Relaxed structures from a DFT study of interstitial C in GaAs (F-43m)

They can include metastable forms and reference structures, such as a clean host or a free molecule. Learned potentials proposed many of the starting structures, and made any amorphous part.

A periodic cell (As27CGa27, atomic moments summing to 1.1 μB), relaxed in r2SCAN with forces of up to 0.36 eV/Å left:
55
Lattice="-8.502 0 8.502 0 8.502 8.502 -8.502 8.502 0" pbc="T T T"
Ga -2.846 2.851 0.024
Ga -5.696 5.7 0.031
Ga -8.576 8.557 0.343
Ga -8.387 11.095 2.719
Ga -5.678 2.845 2.849
Ga -6.006 8.555 2.891
As -4.235 4.288 4.215
As -9.877 9.879 4.207
As -7.201 7.025 4.323
Ga -2.662 2.93 5.505
Ga -5.645 5.719 5.628
Ga -14.193 8.539 5.732
Ga -8.572 8.478 5.74
Ga -2.85 8.522 5.682
Ga -5.692 11.353 5.677
As -12.535 9.997 6.876
As -7.118 4.337 7.016
As -9.978 7.061 7.145
As -4.266 7.107 7.1
As -7.113 9.919 7.095
As -9.877 12.794 7.075
Ga -5.276 3.249 8.102
Ga -8.518 5.672 8.541
Ga -2.801 5.715 8.481
Ga -11.395 8.531 8.528
Ga -5.691 8.524 8.523
Ga -8.516 11.343 8.512
As -14.614 9.658 8.916
As -9.861 4.187 9.949
As -7.1 7.099 9.936
As -9.937 9.924 9.928
As -4.265 9.92 9.947
As -12.689 12.832 9.946
As -7.111 12.755 9.946
As -12.842 7.151 9.981
As -9.998 15.526 10.036
C -15.945 9.606 10.271
Ga -11.32 5.694 11.296
Ga -11.387 11.285 11.347
Ga -5.707 5.669 11.351
Ga -8.521 8.515 11.357
Ga -8.566 14.085 11.397
Ga -11.415 16.981 11.405
As -12.855 9.891 12.736
As -15.616 12.69 12.697
As -9.928 7.099 12.768
As -7.091 9.925 12.773
As -9.982 12.684 12.813
As -12.816 15.565 12.816
Ga -8.515 11.289 14.214
Ga -11.378 14.147 14.21
Ga -16.959 14.199 14.16
As -12.798 12.752 15.633
As -9.904 9.895 15.685
As -15.645 15.662 15.69

A periodic cell (As27CGa27, atomic moments summing to 1.1 μB), relaxed in r2SCAN with forces of up to 0.16 eV/Å left:
55
Lattice="-8.502 0 8.502 0 8.502 8.502 -8.502 8.502 0" pbc="T T T"
As -4.29 4.34 4.178
As -7.046 7.046 4.218
C -9.878 10.92 4.232
As -10.211 9.138 4.508
Ga -2.686 3.144 5.523
Ga -14.096 8.538 5.636
Ga -5.667 5.663 5.664
Ga -8.382 8.272 5.809
As -12.615 10.007 6.945
As -7.059 4.223 7.077
As -4.251 7.091 7.069
As -7.1 9.914 7.061
As -9.856 12.858 7.121
As -9.9 6.961 7.16
Ga -11.316 8.531 8.427
Ga -8.486 0.048 8.511
Ga -8.471 5.596 8.525
Ga -14.163 5.694 8.483
Ga -2.846 5.671 8.49
Ga -5.677 8.501 8.482
Ga -14.138 11.273 8.462
Ga -8.506 11.342 8.485
As -9.955 4.286 9.892
As -7.076 7.067 9.901
As -12.769 7.165 9.865
As -9.906 9.915 9.893
As -4.251 9.912 9.906
As -12.752 12.726 9.885
As -7.067 12.754 9.889
As -9.894 15.549 9.866
As -15.652 9.994 9.975
Ga -2.997 8.269 11.181
Ga -5.697 5.6 11.296
Ga -11.359 5.744 11.274
Ga -14.195 8.546 11.31
Ga -8.49 8.499 11.312
Ga -11.329 11.329 11.31
Ga -5.664 11.338 11.322
Ga -8.499 14.147 11.319
Ga -8.578 3.007 11.41
As -9.914 7.101 12.734
As -12.753 9.927 12.739
As -7.066 9.914 12.73
As -9.909 12.735 12.734
As -12.831 15.468 12.722
As -15.572 12.8 12.777
Ga -14.177 11.338 14.148
Ga -8.452 5.755 14.183
Ga -11.333 8.51 14.151
Ga -8.484 11.329 14.151
Ga -11.332 14.138 14.155
As -9.915 9.925 15.572
As -12.764 12.742 15.584
As -15.537 15.673 15.591
Ga -11.329 11.335 16.991

A periodic cell (As64CGa64, atomic moments summing to 1.1 μB), relaxed in r2SCAN with forces of up to 0.13 eV/Å left:
129
Lattice="-11.336 0 11.336 0 11.336 11.336 -11.336 11.336 0" pbc="T T T"
Ga -0.004 0.032 0.034
Ga -5.669 2.835 2.845
Ga -8.534 11.367 2.839
As -4.308 4.348 4.207
As -7.08 7.085 4.241
As -9.862 9.843 4.242
C -12.727 13.77 4.248
As -12.976 11.96 4.465
Ga -2.705 3.131 5.547
Ga -8.493 2.832 5.668
Ga -11.331 5.654 5.676
Ga -5.692 5.694 5.678
Ga -8.474 8.458 5.683
Ga -5.674 11.337 5.673
Ga -16.947 11.364 5.655
Ga -11.197 11.081 5.832
As -15.447 12.825 6.95
As -7.069 4.237 7.086
As -9.904 7.053 7.101
As -4.256 7.098 7.091
As -7.092 9.918 7.087
As -9.934 12.752 7.079
As -12.706 15.691 7.146
As -12.746 9.795 7.18
Ga -16.941 14.134 8.442
Ga -11.336 2.831 8.508
Ga -8.484 5.637 8.512
Ga -2.843 5.698 8.529
Ga -17 8.513 8.5
Ga -5.673 8.508 8.506
Ga -19.823 11.349 8.511
Ga -8.51 11.337 8.501
Ga -2.838 11.337 8.507
Ga -14.156 11.362 8.451
Ga -11.346 14.173 8.504
Ga -5.675 14.167 8.508
Ga -11.318 8.422 8.563
As -9.918 4.241 9.929
As -12.772 7.064 9.946
As -7.084 7.081 9.919
As -9.92 9.913 9.92
As -4.253 9.918 9.924
As -15.585 9.96 9.886
As -7.09 12.746 9.922
As -18.414 12.78 9.914
As -12.753 12.752 9.912
As -15.586 15.575 9.905
As -9.915 15.586 9.913
As -12.741 18.424 9.917
Ga -14.16 2.837 11.343
Ga -17.008 5.679 11.335
Ga -11.331 5.676 11.328
Ga -19.841 8.514 11.34
Ga -14.18 8.541 11.314
Ga -8.5 8.505 11.334
Ga -2.849 8.46 11.308
Ga -17.011 11.348 11.324
Ga -11.335 11.338 11.332
Ga -5.67 11.336 11.34
Ga -14.169 14.169 11.33
Ga -8.501 14.173 11.336
Ga -17.013 16.974 11.32
Ga -11.335 16.995 11.335
Ga -19.878 14.148 11.378
As -12.784 4.322 12.718
As -15.615 7.144 12.725
As -15.59 12.757 12.748
As -15.6 18.39 12.739
As -9.914 18.413 12.75
As -12.742 21.179 12.696
As -9.916 7.091 12.751
As -12.753 9.928 12.751
As -7.084 9.913 12.755
As -18.445 9.955 12.752
As -9.915 12.752 12.75
As -4.247 12.753 12.762
As -18.43 15.578 12.754
As -12.752 15.58 12.752
As -7.077 15.585 12.75
As -21.357 12.812 12.857
Ga -3.003 11.08 14.021
Ga -14.199 5.734 14.134
Ga -8.49 5.679 14.167
Ga -17.025 8.538 14.166
Ga -11.335 8.509 14.17
Ga -14.173 11.343 14.167
Ga -8.497 11.338 14.17
Ga -17.009 14.167 14.17
Ga -11.333 14.165 14.169
Ga -14.176 16.991 14.165
Ga -8.5 16.994 14.169
Ga -17.061 19.761 14.154
Ga -11.341 19.806 14.176
Ga -11.425 3.037 14.266
As -12.754 7.098 15.588
As -15.589 9.93 15.589
As -9.915 9.928 15.587
As -18.427 12.754 15.592
As -12.753 12.753 15.588
As -7.075 12.75 15.589
As -15.591 15.58 15.59
As -9.916 15.58 15.588
As -21.216 15.663 15.619
As -18.444 18.403 15.606
As -12.756 18.398 15.592
As -15.676 21.133 15.581
Ga -11.297 5.738 17.034
Ga -14.172 8.51 17.006
Ga -8.476 8.544 17.015
Ga -11.331 11.344 17.008
Ga -19.847 14.173 16.995
Ga -14.172 14.165 17.007
Ga -17.012 16.987 17.011
Ga -14.175 19.801 17.012
As -12.754 9.93 18.423
As -15.592 12.754 18.427
As -9.912 12.758 18.426
As -18.433 15.578 18.43
As -12.755 15.579 18.426
As -15.598 18.401 18.433
As -21.225 18.483 18.449
As -18.383 21.299 18.421
Ga -19.836 17.016 19.842
Ga -14.177 16.987 19.847
Ga -11.33 8.54 19.859
As -12.757 12.754 21.262
As -15.596 15.579 21.267
As -18.421 18.436 21.257
As -21.253 21.292 21.281

A periodic cell (As27CGa27, charge -2), relaxed in r2SCAN with forces of up to 0.27 eV/Å left:
55
Lattice="-8.502 0 8.502 0 8.502 8.502 -8.502 8.502 0" pbc="T T T"
Ga -2.82 2.833 0.028
Ga -5.617 2.829 2.821
Ga -0.148 2.85 2.973
As -4.312 4.377 4.201
As -7.034 7.071 4.184
C -9.949 10.85 4.222
As -10.449 9.134 4.74
Ga -2.606 3.22 5.441
Ga -8.466 2.861 5.647
Ga -14.041 8.537 5.625
Ga -5.717 11.336 5.644
Ga -5.697 5.702 5.669
Ga -8.487 8.272 5.687
As -12.57 10.038 6.906
As -7.14 9.872 7.023
As -7.053 4.246 7.101
As -4.253 7.117 7.073
As -9.869 12.897 7.134
As -9.883 6.925 7.17
Ga -11.303 8.524 8.377
Ga -8.505 11.338 8.442
Ga -8.451 0.053 8.492
Ga -14.152 5.689 8.473
Ga -2.846 5.706 8.515
Ga -5.679 8.53 8.494
Ga -14.118 11.228 8.451
Ga -8.49 5.582 8.556
As -12.745 7.171 9.845
As -9.852 15.569 9.842
As -9.919 4.252 9.941
As -7.08 7.073 9.907
As -9.913 9.925 9.878
As -4.202 9.871 9.948
As -7.044 12.723 9.872
As -12.776 12.757 9.883
As -15.654 10.008 9.979
Ga -11.358 5.724 11.269
Ga -14.177 8.548 11.28
Ga -8.487 8.515 11.31
Ga -11.328 11.364 11.29
Ga -14.232 14.086 11.329
Ga -8.463 14.153 11.286
Ga -11.366 16.763 11.278
As -9.914 7.111 12.733
As -12.753 9.948 12.723
As -7.051 9.923 12.737
As -15.63 12.761 12.749
As -9.897 12.761 12.721
As -12.84 15.437 12.708
Ga -11.332 8.531 14.147
Ga -8.442 5.746 14.182
Ga -11.347 14.138 14.171
As -9.901 9.944 15.569
As -12.767 12.708 15.588
As -15.511 15.681 15.569

A periodic cell (As27CGa27, charge +1, atomic moments summing to 0.6 μB), relaxed in r2SCAN with forces of up to 0.19 eV/Å left:
55
Lattice="-8.502 0 8.502 0 8.502 8.502 -8.502 8.502 0" pbc="T T T"
Ga -0.064 2.967 2.906
As -4.282 4.349 4.163
As -7.044 7.057 4.205
C -9.882 10.822 4.239
As -10.329 9.113 4.606
Ga -2.681 3.165 5.525
Ga -5.612 0.043 5.64
Ga -5.66 5.668 5.674
Ga -8.317 8.254 5.861
As -12.61 9.998 6.937
As -7.052 4.214 7.071
As -4.247 7.102 7.065
As -7.081 9.937 7.078
As -9.836 12.863 7.12
As -9.914 6.971 7.167
Ga -11.325 8.546 8.444
Ga -8.482 0.061 8.495
Ga -8.451 5.584 8.523
Ga -14.155 5.706 8.479
Ga -2.857 5.672 8.482
Ga -5.677 8.492 8.485
Ga -14.138 11.276 8.457
Ga -8.501 11.348 8.506
As -9.957 4.28 9.906
As -7.081 7.062 9.903
As -12.766 7.167 9.871
As -9.909 9.92 9.893
As -4.263 9.93 9.894
As -12.748 12.712 9.875
As -7.061 12.776 9.89
As -9.879 15.556 9.862
As -15.646 9.985 9.966
Ga -3.059 8.227 11.11
Ga -5.703 5.579 11.272
Ga -11.349 5.767 11.278
Ga -8.486 8.511 11.307
Ga -14.182 8.562 11.306
Ga -11.326 11.332 11.309
Ga -5.678 11.344 11.324
Ga -8.505 14.144 11.327
As -9.905 7.119 12.73
As -12.747 9.931 12.734
As -7.067 9.918 12.732
As -9.91 12.731 12.737
As -12.849 15.464 12.727
As -15.581 12.792 12.781
Ga -11.329 8.522 14.147
Ga -14.158 11.343 14.142
Ga -8.482 11.33 14.149
Ga -11.331 14.131 14.149
Ga -8.452 5.773 14.175
As -9.911 9.93 15.565
As -12.76 12.748 15.583
As -15.538 15.671 15.59
Ga -11.322 11.338 16.977
